Simulation summary

monoclinic ordered Sr0.5Ca1.5RuGa (space group Cm), [010]–[100] shear strain: +2.25%
functional: DFT-r2SCAN
DOS within ~0.4 eV of EF: 0.638 states/eV per atom
strain-induced change in total energy: 0.905 meV per atom
shear stress: 0.412 GPa

tetragonal ordered LuW0.5Mo0.5 (space group P4mm)
functional: optPBE-vdW
DOS within ~0.2 eV of EF: 0.802 states/eV per atom
mean carrier speed at the Fermi energy: 3.466 10⁵ m/s

zircon-type LuVO4 (space group I41/amd), -1% uniaxial strain along [110]
functional: HLE16
average electron effective mass: 1.62 m₀

tetragonal ordered Hf0.5Ti0.5O2 (space group P-42_1m), -0.5% (001) biaxial strain
functional: DFT (LDA)
remark: doubtful
average electron effective mass: 1.26 m₀

trigonal TaZrYO6 (space group P-31c)
functional: DFT-PBEsol
elastic tensor component C33: 165.5 GPa
elastic tensor component C44: 79.68 GPa
Poisson's ratio νH in the Hill approximation: 0.296
polycrystalline P-wave velocity: 6.314 km s⁻¹
transverse acoustic velocity vT in polycrystalline form: 3.399 km s⁻¹
ΘD (elastic): 479.3 K

TaMoAuAl5 (space group Pmm2), -0.5% biaxial strain in the (100) plane
functional: TM
DOS within ~0.2 eV of EF: 0.309 states/eV per atom

Bi2CuAgO4 (space group P-6m2)
functional: DFT-r2SCAN
average electron effective mass: 0.43 m₀

tetragonal ordered PbMgSe0.5Te1.5 (space group P-4m2)
functional: HSEsol
average electron effective mass: 0.71 m₀

post-perovskite MgGeO3, +1% (100) biaxial strain
functional: DFT-r2SCAN
calculated Eg (direct): 3.496 eV
observed: unstrained MgGeO3 (Pbca): optical gap = 5.68 eV (polycrystal, 295 K, diffuse reflectance)

monoclinic Mo3Ti4 (space group C2/m)
functional: EAM (force field)
remark: without LO-TO splitting
ω_max(Γ): 311 cm^-1

trigonal In5Au3Ni3Pd (space group P3m1)
functional: DFT-r2SCAN
calculated band gap Eg: 0.00 eV

Ga2S2Te (space group I41md)
functional: DFT-HSE06
calculated band gap Eg: 3.08 eV

tetragonal VTiO4 (space group I4_1md)
functional: DFT-HSE06
net magnetization: 0.17 μB/atom

tetragonal ordered Ge0.5SiSn0.5C (space group I-4m2)
functional: DFT-r2SCAN
a-axis length: 3.494 Å
lattice constant c: 15.18 Å
mass density: 4.868 g/cm3
average nearest-neighbor distance ⟨dNN⟩: 2.084 Å

COS (space group R3m), at 2 GPa
functional: DFT (LDA)
mean atomic volume: 15.8 Å^3/atom

C6H4ClNO (space group P21)
functional: TASK
calculated band gap Eg: 0.75 eV

monoclinic ZrMgLiNaSe4 (space group P2/m), -0.5% [100] uniaxial strain
functional: DFT-HSE06
longest Zr bond length in the first coordination shell: 2.725 Å
strain averaged over the two transverse directions: 0.114 %

orthorhombic Al2Ni2PdCu (space group Amm2)
functional: DFT (LDA)
DOS within ~0.2 eV of EF: 0.465 states/eV per atom

triclinic C5H9F4Hg2NO2 (space group P1)
functional: rVV10
remark: without LO-TO splitting
ω_max(Γ): 3209 cm^-1

orthorhombic C2H4S2 (space group Pna2_1), [010]–[100] shear strain: +0.75%
functional: HSE06+D3
remark: doubtful: the cell may not be fully relaxed
calculated Eg (direct): 3.283 eV
strain-induced change in total energy: 0.103 meV per atom

orthorhombic ordered AlTa0.5Nb0.5O4 (space group Pnc2), under an applied pressure of 12 GPa
functional: DFT-PBEsol
average electron effective mass: 0.93 m₀

trigonal As2Se3 (space group P-3m1)
functional: vdW-DF3-opt2
elastic tensor component C33: 48.01 GPa
elastic tensor component C44: 8.77 GPa
Poisson's ratio νH in the Hill approximation: 0.293
observed: As2Se3 (amorphous, glass): Poisson's ratio = 0.288

Zr3AlO (space group Cmcm), +0.5% biaxial strain in the (001) plane
functional: DFT-r2SCAN
DOS within ~0.2 eV of EF: 0.505 states/eV per atom
strain-induced change in total energy: 0.643 meV per atom
mean in-plane stress σ∥ (positive = tensile): 1.260 GPa

orthorhombic V2NbSb (space group Ama2)
functional: MS1
remark: doubtful: it includes the strain energy of another functional's geometry
ΔHf: -0.29 eV atom⁻¹

B2 RuV (space group Pm-3m), initial structure: P4/mmm
functional: DFT-r2SCAN
mass density: 9.444 g/cm3
average nearest-neighbor distance ⟨dNN⟩: 2.589 Å
a-axis length: 2.990 Å
min. NN distance for Ru: 2.589 Å
observed: a = 3.003 Å (polycrystal, X-ray diffraction)

tetragonal TiCu2MgO4 (space group I-4)
functional: MACE-MPA-0 (machine-learned potential)
ΔHf: -1.96 eV atom⁻¹

KNp2Te6 (space group Immm)
functional: SevenNet-l3i5 (machine-learned potential)
lowest Γ-point phonon frequency excluding acoustic modes (imaginary reported as negative): 29.49 cm^-1

cubic Ag2Se (space group Pn-3m)
functional: CHGNet 0.3.0 (machine-learned potential)
elastic tensor component C11: 41.79 GPa
elastic tensor component C12: 42.50 GPa
elastic tensor component C44: -0.28 GPa

rhombohedral ZnK2Rb2P2 (space group R-3m)
functional: M06-2X
calculated Eg (direct): 3.113 eV

monoclinic HfSe3 (space group P2_1/m), -3% (001) biaxial strain
functional: TASK
strong-absorption edge at α = 10 × 10⁴ cm⁻¹: 1.828 eV
optical reflectivity at a wavelength of 589 nm: 33.75 %
refractive index at 589 nm: 3.522
extinction coefficient at 589 nm: 0.903
refractive index at 193 nm: 2.215
extinction coefficient at 193 nm: 1.607

hexagonal InTi4SiC2 (space group P-6m2)
functional: PET-OMAD-S (machine-learned potential)
elastic tensor component C44: 103.6 GPa
Poisson's ratio νH in the Hill approximation: 0.218
polycrystalline P-wave velocity: 7.101 km s⁻¹
transverse acoustic velocity vT in polycrystalline form: 4.264 km s⁻¹
ΘD (elastic): 588.0 K

cubic BiTiBaNaO6 (space group F-43m), -1% (001) biaxial strain
functional: DFT-r2SCAN
strain-induced change in total energy: 3.130 meV per atom
mean in-plane stress σ∥ (positive = tensile): -3.506 GPa